First-principles data

- WMoCo2 [Cmmm]: PET-OMat-S (machine-learned potential) mean atomic volume 13 A^3/atom
- GaPb [P63/mmc]: DFT-PBE mean atomic volume 28 A^3/atom
- AgAuSSe [R3m]: MACE-MPA-0 (machine-learned potential) mean atomic volume 25 A^3/atom
- InGaNAs [P3m1]: DFT-PBEsol mean atomic volume 19 A^3/atom
- TiO2(B), +1.5% uniaxial strain along [010]: PET-MAD-S 1.6 (machine-learned potential) mean atomic volume 12 A^3/atom [experiment: unstrained TiO2 (P42/mnm): volume = 10.40 Å³/atom (diffraction)]
- InGaAlN3 [Cm], Cm order with 71% unlike pairs: MACE-MPA-0 (machine-learned potential) mean atomic volume 13 A^3/atom
- beta-AgBiSe2: PET-MAD-S 1.6 (machine-learned potential) mean atomic volume 25 A^3/atom [experiment: volume = 24.77 Å³/atom (diffraction)]
- AlSbP2Br2 [P2/m]: DFT-PBEsol mean atomic volume 23 A^3/atom
- SnSiO4 [Cmmm]: PET-OMAD-S (machine-learned potential) mean atomic volume 10 A^3/atom
- LiFeP [P4/nmm]: DFT-PBEsol mean atomic volume 13 A^3/atom
- Mg4ZrHfO8 [C2/m]: SevenNet-l3i5 (machine-learned potential) mean atomic volume 12 A^3/atom
- Nb6CN2 [P312]: MACE-MPA-0 (machine-learned potential) mean atomic volume 14 A^3/atom
- vacancy-ordered double perovskite Rb2SnCl6 [Fm-3m]: DFT-r2SCAN mean atomic volume 29 A^3/atom [experiment: volume = 28.94 Å³/atom (diffraction)]
- Hf2ZrN2 [R-3m]: DFT-PBE mean atomic volume 14 A^3/atom
- rock-salt CaO, +1% biaxial strain in the (001) plane: PET-MAD-S 1.6 (machine-learned potential) mean atomic volume 14 A^3/atom [experiment: unstrained CaO (Fm-3m): volume = 13.94 Å³/atom (298 K, diffraction)]
- RuTaO4 [Cmmm], at 15 GPa: DFT-PBEsol mean atomic volume 11 A^3/atom
- HfN [P63/mmc], +0.5% biaxial strain in the (0001) plane: PET-OMat-S (machine-learned potential) mean atomic volume 12 A^3/atom [experiment: unstrained HfN (Fm-3m): volume = 11.53 Å³/atom (diffraction)]
- Li2TaNbO6 [R3], R3 order with 75% unlike pairs: DFT-PBE mean atomic volume 12 A^3/atom
- Si2GeN4 [P21/m]: LAK mean atomic volume 11 A^3/atom
- ScZnTl [P63/mmc]: DFT-PBEsol mean atomic volume 20 A^3/atom
- Sr2SO [P4/mmm]: PET-MAD-S 1.6 (machine-learned potential) mean atomic volume 23 A^3/atom
- Hg4CdSeTe4 [R3m]: PET-OMAD-S (machine-learned potential) mean atomic volume 33 A^3/atom
- NbSi7C8 [P3m1]: GFN1-xTB (tight binding) mean atomic volume 12 A^3/atom
- fluorite-type CuAl2 [Fm-3m]: rSCAN mean atomic volume 16 A^3/atom [experiment: CuAl2 (I4/mcm): volume = 14.96 Å³/atom (diffraction)]
- Ag3SbSe3 [R3c]: PET-OMat-S+D3(BJ) (machine-learned potential) mean atomic volume 23 A^3/atom
- PtAu [Fd-3m]: DFT-PBEsol mean atomic volume 16 A^3/atom
- HfPtSi [Pnma]: CHGNet 0.3.0 (machine-learned potential) (remark: doubtful: it relaxed to a cell whose proportions differ from the given one's by over 8%) mean atomic volume 17 A^3/atom [experiment: volume = 15.91 Å³/atom (diffraction)]
- CoMnAs2 [Pmn21]: MACE-MPA-0 (machine-learned potential) mean atomic volume 14 A^3/atom
- Zr2CN [Pmmn]: PET-OMat-S (machine-learned potential) mean atomic volume 13 A^3/atom
- Mg4SSe3 [Cm]: DFT-PBEsol mean atomic volume 25 A^3/atom
- Sc4GeAlC2 [P-6m2], +3% uniaxial strain along [0001]: DFT-PBE mean atomic volume 18 A^3/atom
- CoPt2Ni [P3m1], +1.5% biaxial strain in the (0001) plane: PET-OMat-S (machine-learned potential) mean atomic volume 14 A^3/atom